First-principles data

U3O8 (Cmmm), started as C222; DFT (r2SCAN); volume: 15.3 Å³ per atom [experiment: U3O8 (C222): volume 15.08 Å³/atom (diffraction)]
RbFeGaF6 (P312), +3.6% shear strain between [0001] and [1-100]; PBEsol+DMFT; computed band-gap energy: 3.83 eV
AlPbSb (P-3m1); hybrid DFT (HSE06) (remark: doubtful: it includes the strain energy of another functional's geometry); formation enthalpy: 0.07 eV per atom
Sn4Ta4TeSe3 (I4mm), -2% biaxial strain in the (001) plane; rVV10; density of states within about 0.4 eV of the Fermi energy: 0.478 states/eV per atom; average in-plane stress (σ$_{xx}$ + σ$_{yy}$)/2 (tensile > 0): -3.055 GPa
Pt$_{3}$Pd$_{3}$Co (#160); DFT (r2SCAN); density of states within about 0.2 eV of the Fermi energy: 1.229 states/eV per atom; spin polarisation near the Fermi level: -32.11 %; largest on-site spin moment: 2.194 μ_B
YIr2In (P63/mmc); MACE-MPA-0 (machine-learned potential); lowest zone-center optical phonon frequency (negative if imaginary): 61.07 cm^-1
PdTe (#225); optB88-vdW; bulk modulus B: 89 GPa
triclinic Pd₂TeSeS₂ (P1), P1 chemical order, 44% hetero-pairs; PET-MAD-S 1.6 (machine-learned potential); bulk modulus B: 34 GPa
Sn$_{3}$Sr$_{8}$GeP$_{8}$ (#1); PET-OMat-S (machine-learned potential); formation enthalpy: -0.81 eV per atom
Fe$_{13}$Ge$_{3}$ (#221); PBEsol+DMFT; maximum long-time d-shell magnetic moment in the paramagnetic phase: 2.312 μ_B; maximum instantaneous local moment of a d shell: 2.574 μ_B
YSc2In2N5 (R3m), +0.75% uniaxial strain along [0001]; PET-OMAD-S (machine-learned potential); ΔE vs. the undeformed cell: 0.620 meV per atom; uniaxial stress (tension positive): 2.186 GPa
PdZrHfS$_{6}$ (#1); HSE06+D3; computed minimum direct energy gap: 1.728 eV